First-principles data

r²SCAN+SOC run on ZrTiCo2Cu2In2 in P-4m2, +1.6% biaxial strain in the (110) plane, other dimensions held finished: density of states within about 0.2 eV of the Fermi level = 0.903 states/eV per atom, energy relative to the unstrained cell = 7.402 meV/atom, mean in-plane stress, positive in tension = 4.806 GPa
DFT (r2SCAN) run on Sr2Ru4GaGeAs2 in Amm2 finished: mean distance from Ga to its 4 nearest neighbours = 2.468 Å
DFT (r2SCAN) run on TaPd3 in Pmmn finished: volume = 15.2 Å³ per atom [observed: TaPd3 (I4/mmm): volume = 15.01 Å³/atom (diffraction)]
hybrid DFT (HSE06) run on In3AlAs3Bi in R3m finished: energy of formation = -0.26 eV per atom
TPSS run on MgMoN2 in P6_3/mmc finished: calculated band gap = 0.77 eV
DFT (r2SCAN) run on Ga2Al2B3P7 in I-4m2 (remark: doubtful) finished: mean electron mass = 0.32 electron masses
SOGGA run on BaRhAsO6 in P312 finished: energy of formation = -1.55 eV per atom
DFT (PBEsol) run on CoNi3Cu2Sn2 in Fmmm finished: lowest optical phonon at the zone centre (negative if imaginary) = 73.75 cm⁻¹
PET-OMAD-S (machine-learned potential) run on PdGe (palladium monogermanide) in P2_13 (remark: without LO-TO splitting) finished: top optical phonon = 191 cm⁻¹
MACE-MPA-0 (machine-learned potential) run on Hf2ZrGa3 in Cmmm, +1.5% biaxial strain in the (001) plane finished: lowest optical phonon at the zone centre (negative if imaginary) = 76.39 cm⁻¹
DFT (r2SCAN) run on Cu2CdSnSTe3 in Cm, at 2 GPa finished: lattice constant a = 8.493 Å, lattice constant b = 8.517 Å, lattice constant c = 7.257 Å, density = 5.984 g/cm³, mean distance to the nearest neighbour = 2.441 Å, shortest distance from Cu to its first shell of neighbours = 2.262 Å
DFT (r2SCAN) run on Ba2Mg3In in R-3m, on the lattice of Ba2Mg3Al finished: calculated band gap = 0.00 eV
DFT (PBEsol) run on VSe (vanadium monoselenide) in P6_3/mmc, (0001) in-plane biaxial strain of -2.4%, no out-of-plane cell relaxation (remark: not the ground state) finished: lowest optical phonon at the zone centre (negative if imaginary) = 196.3 cm⁻¹
DFT (PBEsol) run on perovskite KZnF3 in Pm-3m, at 10 GPa finished: calculated band gap = 3.97 eV
DFT-LDA run on LaIrAl in P-62m finished: density of states within about 0.2 eV of the Fermi level = 0.752 states/eV per atom
HSE12s run on In3Ge2Bi2 in C2/m finished: density of states within about 0.2 eV of the Fermi level = 0.292 states/eV per atom
SevenNet-0 (machine-learned potential) run on Y3Zn2Si in P4/mmm finished: energy of formation = -0.49 eV per atom
DFT (PBEsol) run on Ga7As5Sb2 in I-4m2 (remark: without LO-TO splitting) finished: top optical phonon = 262 cm⁻¹
DFT (r2SCAN) run on Ac2SeSBr2 in P-4m2, (001) in-plane biaxial strain of +1.5%, no out-of-plane cell relaxation finished: mean distance to the nearest neighbour = 3.173 Å, shortest distance from Br to its first shell of neighbours = 3.416 Å, longest distance from Br to its first shell of neighbours = 3.730 Å
DFT (r2SCAN) run on Cd3MgO4 in Pmmm finished: calculated band gap = 0.42 eV
DFT (r2SCAN) run on HfZrO4 in Cmmm, +1% biaxial strain in the (100) plane finished: energy relative to the unstrained cell = 4.180 meV/atom, mean in-plane stress, positive in tension = 5.501 GPa
DFT (r2SCAN) run on Li2CdI4 in Cmmm finished: highest zone-centre vibration of the computed cell = 258.1 cm⁻¹
DFT (r2SCAN) run on MgPt2Si in I4/mmm, in the unit cell of MgPt2Ga finished: mean distance to the nearest neighbour = 2.722 Å, mean distance from the Si site to its 12 nearest neighbours = 2.771 Å
r²SCAN+D3(BJ) run on rhombohedral tungsten disulphide, ε_[1-100] = -1.6%, uniaxial (remark: without LO-TO splitting) finished: top optical phonon = 442 cm⁻¹ [observed: unstrained WS2 (P63/mmc): highest zone-centre phonon = 438.3 cm⁻¹ (powder, 300 K, infrared reflectance)]